Q: What does PBE give for the (11-20) surface of SnSiGe2 [R3m] (6.3 Å film, hydrogen-capped)?
A: The electron affinity χ is 3.5 eV.

Q: What does HSE06@PBE give for a two-dimensional crystal of HfPtS₂Se₂ [Pm, no. 6] (1 layer) (remark: doubtful)?
A: The electron affinity χ is 5.0 eV.

Task: estimate the PBE+D3(BJ) result for a (112̄0) slab of In₅As₃Sb₂ [R3m, no. 160] (6.6 Å film).
Answer: electron affinity χ 4.5 eV

Q: What does rev-vdW-DF2 give for a two-dimensional crystal of boron nitride (BN) [Fmm2, no. 42] (3 layers)?
A: The electron affinity χ is 2.1 eV.
Measurements on BN (cubic, F-43m) find an electron affinity of -0.3 eV.

Q: What does HSE06+D3(BJ) give for a (112̄0) slab of Ga₅PAs₄ [R3m, no. 160] (6.0 Å film)?
A: The electron affinity χ is 4.6 eV.

Task: estimate the PBEsol result for a (112̄0) slab of RbYS₂ [R3̄m, no. 166] (4.1 Å film).
Answer: electron affinity χ 2.2 eV

Q: What does PBE+D3(BJ) give for a two-dimensional crystal of Bi₂Sb₄Se₆Te₃ [C2/m, no. 12] (1 layer)?
A: The electron affinity χ is 4.6 eV.

Task: estimate the PBE+D3(BJ) result for the (11-20) surface of RbLuSe2 [R-3m] (6.2 Å film).
Answer: electron affinity χ 2.4 eV

Task: estimate the PBE result for a thin film exposing the (110) face of magnesium silicon nitride (MgSiN₂) (about 10 Å thick (on the ordered crystal's own axes), with Be for the outermost Mg).
Answer: electron affinity χ 3.5 eV

Q: What does rVV10 give for a two-dimensional crystal of MgSn₂GeO₄ [Pm, no. 6] (1 layer) (remark: doubtful)?
A: The electron affinity χ is 2.3 eV.

Task: estimate the PBEsol result for the (110) surface of NaH [Fm-3m] (8.5 Å film).
Answer: electron affinity χ 1.4 eV

Task: estimate the PBEsol result for a two-dimensional crystal of In₅GaTe₂Se₄.
Answer: electron affinity χ 4.3 eV

Task: estimate the PBE0@PBE result for the (11-20) surface of GaAl3O6 [R-3] (4.8 Å film).
Answer: electron affinity χ 3.2 eV

Q: What does PBE0@PBE give for a two-dimensional crystal of 3R-molybdenum(IV) telluride (3 layers) (remark: doubtful)?
A: The electron affinity χ is 3.3 eV.
When MoTe2 (P63/mmc) is measured, the electron affinity is 4.14 eV (film, 5.6 nm, UPS valence edge combined with the Tauc gap).

Task: estimate the HSEsol result for a (111) slab of cubic disilver oxide [Pn3̄m, no. 224] (8.1 Å film).
Answer: electron affinity χ 4.3 eV

Task: estimate the LDA result for a sheet of Ga2TeSe [P3m1] (3 layers) (remark: doubtful).
Answer: electron affinity χ 4.1 eV